Computed values

## rhombohedral chlorine (Cl) (space group R$\bar{3}$m)
PET-MAD-S 1.6+D3(BJ) (machine-learned potential) results
remark: without LO-TO splitting
highest optical phonon frequency at Γ: 524 cm⁻¹
experimental value: Cl (Cmce): highest zone-centre phonon = 539 cm⁻¹ (Raman spectroscopy)

## cubic TiCo$_4$Au intermetallic (space group F$\bar{4}$3m)
MACE-MPA-0 (machine-learned potential) results
G$_H$: 76.44 GPa
Hill Young's modulus E$_H$: 203.7 GPa
C11: 288.1 GPa
C12: 160.1 GPa
C44: 86.08 GPa
ν$_H$: 0.333

## tetragonal InPdAu$_6$ intermetallic (space group I4/mmm)
TM results
enthalpy of formation: -0.2 eV per atom

## tetragonal CaMgGa$_2$Al intermetallic (space group I$\bar{4}$m2)
PBEsol results
lowest q = 0 optical phonon frequency ν$_{opt}$ (minus sign if imaginary): 104.7 cm⁻¹
phonon-limited in-plane resistivity ρ$_{ab}$ at room temperature: 10.03 micro-ohm cm
phonon contribution to the c-axis resistivity at room temperature: 20.62 micro-ohm cm
EPC constant λ: 0.237
electronic mean free path at room temperature: 17.08 nm

## tetragonal zinc aluminum selenide (ZnAl$_2$Se$_4$) (space group P$\bar{4}$2m)
PET-OMat-S+D3(BJ) (machine-learned potential) results
cell volume per atom: 23 Å3/atom
experimental value: ZnAl2Se4 (I-4): volume = 23.58 Å³/atom (diffraction)

## tetragonal LiScPd$_2$ intermetallic (space group P4/mmm)
PET-OMAD-S (machine-learned potential) results
cell volume per atom: 15 Å3/atom

## monoclinic ordered Sn$_{0.5}$Ge$_{0.25}$Si$_{0.25}$ (space group C2)
GFN1-xTB (tight binding) results
lowest q = 0 optical phonon frequency ν$_{opt}$ (minus sign if imaginary): 21.53 cm⁻¹

## orthorhombic silver thiophosphate (Ag$_3$PS$_4$) (space group Pmn2$_1$)
r2SCAN results
enthalpy of formation: -0.3 eV per atom

## AuAlS2 (space group R-3m)
r2SCAN results
static relative permittivity: 10

## monoclinic AlGa$_3$P$_2$Sb$_2$ (space group C2)
PBEsol results
remark: doubtful
static relative permittivity: 15

## rhombohedral Cu$_2$GaBiO$_6$ (copper gallium bismuth oxide) (space group R3)
PBEsol results
G$_H$: 42.13 GPa
Hill Young's modulus E$_H$: 115.2 GPa
C11: 242.1 GPa
C12: 153.9 GPa
C13: 100.2 GPa
C33: 162.7 GPa

## B2NP (space group Pmc21), +3.6% biaxial strain in the (001) plane
r2SCAN results
lowest q = 0 optical phonon frequency ν$_{opt}$ (minus sign if imaginary): 256.4 cm⁻¹
direction-averaged lattice contribution to the thermal conductivity at room temperature: 32.58 W m-1 K-1
mean κ$_{lat}$ of the monoisotopic crystal at room temperature: 33.81 W m-1 K-1

## rocksaline MgMoN$_2$, -4.5% equibiaxial strain in (10$\bar{1}$0)
r2SCAN results
ΔE vs. the undeformed cell: 82.15 meV per atom
avg. in-plane stress (+ = tension): -32.30 GPa

## tetragonal HfRhPtZn intermetallic (space group I$\bar{4}$m2)
PBEsol results
lowest q = 0 optical phonon frequency ν$_{opt}$ (minus sign if imaginary): 131.3 cm⁻¹
phonon-limited in-plane resistivity ρ$_{ab}$ at room temperature: 30.04 micro-ohm cm
phonon contribution to the c-axis resistivity at room temperature: 3.505 micro-ohm cm
EPC constant λ: 0.195
electronic mean free path at room temperature: 15.61 nm

## hexagonal NbRuSi (niobium ruthenium silicide) (space group P$\bar{6}$m2), +1% equibiaxial strain in (10$\bar{1}$0)
PET-OMat-S (machine-learned potential) results
ΔE vs. the undeformed cell: 2.740 meV per atom
avg. in-plane stress (+ = tension): 2.860 GPa

## orthorhombic Ba$_2$PdO$_4$ (barium palladium oxide) (space group Cmmm)
PBEsol results
enthalpy of formation: -1.8 eV per atom

## tetragonal Zr$_6$WPt intermetallic (space group I4/mmm), -2.4% [110] uniaxial strain
r2SCAN+SOC results
cell volume per atom: 21 Å3/atom

## rhombohedral ordered Ga$_{0.75}$Al$_{0.25}$As (space group R3m)
PBE0 results
theoretical minimum direct band gap: 2.123 eV
experimental value: Ga0.75Al0.25As (alloy, F-43m): band gap = 1.81 eV (film, 300 K, direct, reflectivity)

## orthorhombic Rh$_2$CuAl$_3$ intermetallic (space group Cmmm)
PBEsol results
cell volume per atom: 13 Å3/atom

## trigonal C$_2$Hf$_3$Si$_2$Ti (space group P3m1)
PET-OMat-S (machine-learned potential) results
cell volume per atom: 15 Å3/atom

## trigonal GeSi$_4$Sn (space group P3m1), P = 1 GPa
PBEsol results
remark: without LO-TO splitting
highest optical phonon frequency at Γ: 475 cm⁻¹

## orthorhombic Mg$_3$Se$_2$Te (space group Imm2)
r2SCAN results
electron effective mass: 0.21 m₀

## HfNb2MoO6 (space group R3)
PBEsol results
cell volume per atom: 12 Å3/atom

## orthorhombic Ca$_2$PdNiZn intermetallic (space group Imm2), P = 10 GPa
r2SCAN results
lowest q = 0 optical phonon frequency ν$_{opt}$ (minus sign if imaginary): 111.3 cm⁻¹